Computed values

Formula & Space group & Case & Method & Remark & Result & experiment \\
\hline
Cu$_{2}$MnI$_{4}$ & Fmm2 & - & MACE-MPA-0+D3(BJ) (machine-learned potential) & - & shear modulus (VRH average) 10.37 GPa; Young's modulus (Voigt–Reuss–Hill average) 26.99 GPa; highest zone-center phonon frequency of the computed cell 186.6 cm⁻¹; VRH Poisson's ratio 0.301; aggregate compressional wave velocity V$_{P}$ 2.598 km s⁻¹; polycrystalline transverse sound velocity 1.386 km s⁻¹ & - \\
SnS$_{2}$O$_{8}$ & C2/m & at 2 GPa & r2SCAN+rVV10 & doubtful & hole eff. mass (directional harmonic avg.) 4.321 m0 & - \\
Ba$_{3}$SrNi$_{2}$Sb$_{2}$O$_{12}$ & P$\bar{4}$m2 & on the lattice of Ba3SrNi2Bi2O12 & v2-sregTM & - & magnetic moment 0.10 Bohr magnetons per atom & - \\
Hf2VNi3 & R-3m & - & PET-OMat-S (machine-learned potential) & - & lowest Γ-point phonon frequency excluding acoustic modes (imaginary reported as negative) 98.63 cm⁻¹ & - \\
MgAl$_{2}$SnO$_{6}$ & P$\bar{3}$m1 & - & MS2 & - & computed bandgap 0.45 eV & - \\
Co$_{2}$Cu$_{3}$In$_{5}$ & P3m1 & - & PET-OMat-S (machine-learned potential) & - & atomic volume 18.2 Å^3/atom & - \\
ZrCr$_{2}$AlC$_{2}$ & P6$_{3}$/mmc & - & PET-OMat-S (machine-learned potential) & - & lowest Γ-point phonon frequency excluding acoustic modes (imaginary reported as negative) 64.35 cm⁻¹ & - \\
MgPb$_{2}$Sn$_{3}$Te$_{5}$Se & Cm & - & PBEsol & - & formation energy per atom -0.41 eV per atom & - \\
FePd6Sb & P4/mmm & - & LDA (VWN) & - & density of electronic states g(E) within roughly 0.2 eV on either side of the Fermi level 0.728 states/eV per atom; spin polarization near the Fermi level -45.45 %; maximum atom-resolved spin moment 3.272 Bohr magnetons & - \\
Mg3Cd2HgSe6 & P3m1 & - & PBEsol & - & hole eff. mass (directional harmonic avg.) 0.270 m0; shear modulus (VRH average) 14.31 GPa; Young's modulus (Voigt–Reuss–Hill average) 39.15 GPa; elastic tensor component C$_{11}$ 70.61 GPa; elastic tensor component C$_{12}$ 42.98 GPa & - \\
Nb$_{2}$NiAl$_{3}$ & P6$_{3}$/mmc & -2.4% biaxial strain in the (10-10) plane & MVS & - & density of electronic states g(E) within roughly 0.4 eV on either side of the Fermi level 0.444 states/eV per atom & - \\
SrMgAg$_{2}$In$_{2}$ & P$\bar{3}$m1 & +1% biaxial strain in the (0001) plane, other dimensions held & r²SCAN & - & mean nearest-neighbour distance 2.962 Å; shortest In–neighbor distance in the first coordination shell 2.787 Å; d$_{max}$ from In to its first coordination shell 3.545 Å & - \\
HfSnGe$_{2}$O$_{8}$ & C2/m & - & WC & doubtful: it includes the strain energy of another functional's geometry & formation energy per atom -2.11 eV per atom & - \\
SrIrO$_{3}$ & Imma & - & r²SCAN & - & computed bandgap 0.00 eV & SrIrO3 (Pnma): band gap 0 eV (a metal, no gap) \\
Sc$_{2}$TiC$_{3}$ & P$\bar{3}$m1 & - & MACE-MPA-0 (machine-learned potential) & - & atomic volume 11.9 Å^3/atom & - \\
InSbS2 & R3m & - & optB88-vdW & doubtful: it includes the strain energy of another functional's geometry & formation energy per atom -0.41 eV per atom & - \\